Calculated properties

- orthorhombic Mn₂GeSe₄ (Cmmm), using the Mn₂SnSe₄ cell parameters: HSE06 largest single-site spin moment (m_max) 4.582 μB
- rhombohedral InCoF₆ (R3̄): HLE17 largest single-site spin moment (m_max) 3.130 μB
- rhombohedral CaNi₄O₈ (R3̄m): rev-vdW-DF2+U largest single-site spin moment (m_max) 1.729 μB
- triclinic La₂GdAl₃Te₆ (P1): TPSSh largest single-site spin moment (m_max) 6.792 μB
- tetragonal Ba₂VO₄ (I4/mmm), +1% (100) biaxial strain: optB86b-vdW+U largest single-site spin moment (m_max) 0.984 μB
- monoclinic Ba₂V₃O₉ (P2₁), +1% biaxial strain parallel to (001), zero out-of-plane strain: r2SCAN+rVV10 largest single-site spin moment (m_max) 0.768 μB, E(ε) − E(0) 1.336 meV atom⁻¹, average in-plane normal stress (+ tensile, − compressive) 1.427 GPa
- Mg2NiO3 (Immm), -0.5% uniaxial strain along [100]: OFR2 largest single-site spin moment (m_max) 1.510 μB, E(ε) − E(0) 0.247 meV atom⁻¹, uniaxial stress (tension positive) -1.535 GPa
- orthorhombic Ca₂VO₃ (Immm), uniaxially strained by -1.6% along [010]: HISS largest single-site spin moment (m_max) 2.462 μB, E(ε) − E(0) 2.811 meV atom⁻¹, uniaxial stress (tension positive) -4.696 GPa
- cubic barium iron tantalate (Ba₂FeTaO₆) (Fm3̄m): TASK (remark: not the ground state) largest single-site spin moment (m_max) 4.251 μB
- Ba2LaRuO6 (R-3), -1% uniaxial strain along [11-20]: PBEsol (remark: not the ground state) largest single-site spin moment (m_max) 1.666 μB, E(ε) − E(0) -0.109 meV atom⁻¹, uniaxial stress (tension positive) 0.112 GPa [experiment: unstrained Ba2LaRuO6 (P-1): ordered moment 1.96 μB (powder, for Ru, neutron diffraction)]
- trigonal V₂SnPtS₈ (P3m1): PBEsol+U+SOC largest single-site spin moment (m_max) 1.278 μB, max. abs. orbital moment on a single atom 0.013 μB
- monoclinic BaSr₂NiO₄ (C2/c): r2SCAN+rVV10 largest single-site spin moment (m_max) 1.368 μB, alloy formation enthalpy from the R3̄c parent compounds Ba₃NiO₄ and Sr₃NiO₄ 19.57 meV atom⁻¹
- HfVBr6 (P-31m): PBEsol+SOC largest single-site spin moment (m_max) 2.405 μB, max. abs. orbital moment on a single atom 0.008 μB
- tetragonal copper nitroprusside (FeCuC₅N₆O), +1.2% (001) biaxial strain: WC largest single-site spin moment (m_max) 0.637 μB
- tetragonal CaMo₂O₄ (I4₁/amd): AM05 largest single-site spin moment (m_max) 1.542 μB
- triclinic LiOsCl₆ (P1̄): optPBE-vdW largest single-site spin moment (m_max) 1.745 μB
- orthorhombic CoPt₃O₆ (Cmmm): PBEsol (remark: not the ground state) largest single-site spin moment (m_max) 2.539 μB
- Fr2Mn2BrCl5 (Amm2), +2.4% uniaxial strain along [100]: MVS (remark: not the ground state) largest single-site spin moment (m_max) 4.547 μB
- trigonal Ca₂VI₆ (P3̄1m): LDA largest single-site spin moment (m_max) 2.645 μB
- ilmenite-type sodium manganese trichloride, +1.5% (112̄0) biaxial strain: r2SCAN+rVV10 largest single-site spin moment (m_max) 4.585 μB
- tetragonal Rb₂VF₄ (I4/mmm), -1% (001) biaxial strain: WC largest single-site spin moment (m_max) 2.660 μB
- monoclinic MgV₂Cl₆ (C2/m): optPBE-vdW (remark: not the ground state) largest single-site spin moment (m_max) 2.637 μB
- rhombohedral RbMoF₆ (R3̄): r²SCAN largest single-site spin moment (m_max) 0.613 μB
- monoclinic CoC₂N₂S₂ (C2/m), 0.5 GPa: r2SCAN+rVV10 largest single-site spin moment (m_max) 2.471 μB [experiment: CoC2N2S2 (C2/m): ordered moment 3.02 μB (for Co, at 1.5 K, by neutron diffraction, on a powder)]